Calculated properties

We ran PBEsol on an ultrathin sheet of stannic sulfide and found that its orientationally averaged effective hole mass (harmonic average) is 0.446 mₑ.
We ran PBEsol on potassium hexachloromolybdate(IV) (Fm-3m) (ε_biax = +1.5% in the (111) plane) and found that its mean density of states in a window of roughly ±0.2 eV centred on E_F is 0.558 states/eV per atom, its DOS spin polarization near E_F is 100 %, its largest local magnetic moment (spin contribution) is 1.562 μB, its strain energy E_s is 0.339 meV atom⁻¹ and its average in-plane normal stress (+ tensile, − compressive) is 0.458 GPa.
When Al4Ni3Ag (P4/mmm) is calculated with rSCAN (remark: doubtful: it includes the strain energy of another functional's geometry), the E_form is -0.52 eV/atom.
When tungsten mononitride (C2/m) is calculated with vdW-DF-cx, the atomic volume is 10.9 Å^3/atom. When WN (P-6m2) is measured, the volume is 10.23 Å³/atom (diffraction).
When Cu2CaO2 (I4_1/amd) (+1.6% uniaxial strain parallel to [110]) is calculated with r2SCAN, the atomic volume is 13.2 Å^3/atom.
We ran r2SCAN+rVV10 on ordered HfS1.5Se0.5 (P3m1) and found that its electron effective mass is 0.60 mₑ.
We ran vdW-DF-C09 on disodium tetrasulfide (I-42d) (remark: doubtful: it includes the strain energy of another functional's geometry) and found that its E_form is -0.81 eV/atom. In the lab, it shows a formation enthalpy of -210 kJ/mol (powder, 298.15 K, experimental value quoted from the National Bureau of Standards tables).
We ran MACE-MPA-0 (machine-learned potential) on MnCo6Pt (P4/mmm) and found that its atomic volume is 11.8 Å^3/atom.
We ran revTPSS on rhombohedral TaBiBa2O6 (ε_biax = +2% in the (0001) plane) and found that its strain energy E_s is 8.657 meV atom⁻¹ and its average in-plane normal stress (+ tensile, − compressive) is 4.487 GPa.
We ran PBE on CdKCO3F (P-6m2) (remark: without LO-TO splitting) and found that its ω_max(Γ) is 1415 cm⁻¹. In experiments on CdKCO3F (P-6m2), the highest zone-centre phonon is 1432 cm⁻¹ (powder, FTIR absorption in KBr).
We ran r2SCAN on LiFeP (P4/nmm) and found that its atomic volume is 13.1 Å^3/atom.
We ran PBE+D3(BJ) on BiSb3Te6 (R3m) ((0001) in-plane biaxial strain of -4.5%, no out-of-plane cell relaxation) and found that its calculated energy gap is 0.00 eV. In experiments on unstrained BiSb3Te6 (alloy, R-3m), the band gap is 0.17 eV (FTIR absorption edge).
When Al2ScBiO6 (P2_1/c) is calculated with PBE0+D3(BJ), the calculated E_g (direct) is 3.675 eV.
When SrTi2HfO6 (P4/mmm) is calculated with r2SCAN, the calculated energy gap is 0.00 eV.
When Ga3PAsSb (P3m1) is calculated with r2SCAN (remark: doubtful: it includes the strain energy of another functional's geometry), the E_form is -0.35 eV/atom.
When W2ReO9 (P-3m1) (-3% strain along the [11-20] axis, no transverse cell relaxation) is calculated with SCAN, the mean density of states in a window of roughly ±0.4 eV centred on E_F is 0.136 states/eV per atom, the strain energy E_s is 18.00 meV atom⁻¹ and the uniaxial stress (tension positive) is -14.14 GPa.
We ran PBEsol on LaCeSb2Te2 (P4mm) and found that its net magnetic moment μ is 0.10 μ_B/atom.
We ran PBE on SnSi5C6 (P3m1) (+2.4% uniaxial strain along [0001]) and found that its electron effective mass is 0.45 mₑ.
We ran PBE on CdCs2Se2O6 (R-3m) (ε_biax = -0.75% in the (10-10) plane) (remark: doubtful) and found that its orientationally averaged effective hole mass (harmonic average) is 2.333 mₑ.
When HfVTe4 (P2/m) is calculated with r2SCAN, the net magnetic moment μ is 0.25 μ_B/atom.
We ran PBE on antiperovskite GaMn3C (Pm-3m) (collinear AFM, moments changing sign from one (111) plane to the next) and found that its mean density of states in a window of roughly ±0.4 eV centred on E_F is 0.761 states/eV per atom and its largest local magnetic moment (spin contribution) is 1.818 μB. Experiment gives GaMn3C (Pm-3m) an ordered moment of 1.8 μB (for Mn, neutron diffraction).
We ran r2SCAN on Cu6SeS5 (Cm) (ε_biax = -0.8% in the (010) plane) and found that its mean density of states in a window of roughly ±0.4 eV centred on E_F is 0.340 states/eV per atom, its strain energy E_s is 1.176 meV atom⁻¹ and its average in-plane normal stress (+ tensile, − compressive) is -1.118 GPa.
We ran PBEsol on Ta2BaLi2O7 (I4/mmm) and found that its atomic volume is 12.0 Å^3/atom.
We ran GFN1-xTB (tight binding) on ordered MoS0.25Se1.75 (P3m1) (ε_biax = -1% in the (0001) plane) (remark: doubtful) and found that its orientationally averaged effective hole mass (harmonic average) is 1.570 mₑ.
We ran r2SCAN on Cd3Se2Te (P3m1) (ε_biax = +3% in the (0001) plane) and found that its unit-cell parameter a is 4.571 Å, its cell length c is 10.60 Å, its density ρ is 5.394 g/cm3, its average distance from each atom to its closest neighbor is 2.701 Å, its shortest bond length from Cd to its first coordination sphere is 2.659 Å and its maximum first-shell bond length around cadmium is 2.842 Å.
When W4Se5Te3 (P3m1) is calculated with GLLB-SC, the electron effective mass is 0.50 mₑ.
We ran SevenNet-l3i5 (machine-learned potential) on SnSi5Ge6 (C2) (remark: without LO-TO splitting) and found that its ω_max(Γ) is 348 cm⁻¹.
When CdGeO2Br2 (Pmm2) is calculated with LDA, the atomic volume is 18.1 Å^3/atom.
When rock-salt zirconium(III) nitride (Fm-3m) (ε_biax = +2.4% in the (001) plane) is calculated with PBEsol, the frequency of the lowest Γ-point optical mode (negative values denote imaginary frequencies) is 435.4 cm⁻¹.
We ran PBE on Sc2PbB2O7 (R32) and found that its calculated E_g (direct) is 4.258 eV.
We ran PBE on bcc elemental sodium (at 4 GPa) (remark: doubtful) and found that its atomic volume is 27.8 Å^3/atom. When Na (Im-3m) at ambient pressure is measured, the volume is 39.49 Å³/atom (293 K, diffraction).
We ran PBE on cubic lanthanum aluminium oxide (ε_biax = +2% in the (111) plane) (remark: doubtful) and found that its orientationally averaged effective hole mass (harmonic average) is 0.873 mₑ.